DFT results

Sn₂ZrSiO₈ (C2/m); MACE-MPA-0 (machine-learned potential); enthalpy of formation -2.4 eV per atom
monoclinic Y₂O₃ (C2/m); MACE-MPA-0+D3(BJ) (machine-learned potential); enthalpy of formation -3.8 eV per atom [experiment: Y2O3 (cubic, Ia-3): formation enthalpy = -455.4 kcal/mol, or -3.95 eV/atom (298 K)]
SrPbZr2O6 (Pmm2); DFT-PBEsol (remark: doubtful: it includes the strain energy of another functional's geometry); enthalpy of formation -3.0 eV per atom
LiNa₅F₆ (P3̄m1); PW91; enthalpy of formation -2.9 eV per atom
In8P3As5 (Pm), Pm order with 46% unlike pairs; WC (remark: doubtful: it includes the strain energy of another functional's geometry); enthalpy of formation -0.2 eV per atom
VTaS₅ (Pm); WC (remark: doubtful: it includes the strain energy of another functional's geometry); enthalpy of formation -0.6 eV per atom
NbAlPb₂O₆ (P4/mmm); DFT-PBEsol (remark: doubtful: it includes the strain energy of another functional's geometry); enthalpy of formation -2.2 eV per atom
In₄P₂NSb (Cm); DFT (r2SCAN); enthalpy of formation -0.1 eV per atom
Cs₂Rb₂Se₃S₃ (Cm); DFT-PBE; enthalpy of formation -0.8 eV per atom
γ-Si₃N₄ (Fd3̄m); DFT-PBE; enthalpy of formation -1.1 eV per atom [experiment: formation enthalpy = -776 kJ/mol (powder, oxide melt drop solution calorimetry)]
ordered Ge₀.₇₅Sn₀.₂₅ (P3̄m1); DFT-PBE; enthalpy of formation 0.0 eV per atom
Ga₃Au₃Sb₂ (Pmm2); PET-OMAD-S (machine-learned potential); enthalpy of formation 0.0 eV per atom
TiTeO4 (Cmmm); DFT-PBEsol; enthalpy of formation -2.0 eV per atom
NbCsO₃ (R3m); DFT (r2SCAN) (remark: doubtful: it includes the strain energy of another functional's geometry); enthalpy of formation -2.6 eV per atom
PdCs₂As₂ (Cmcm); DFT-PBE; enthalpy of formation -0.5 eV per atom
ordered Sn₁.₅Ge₁.₅N₄ (P6̄); DFT (LDA) (remark: doubtful: it includes the strain energy of another functional's geometry); enthalpy of formation -0.1 eV per atom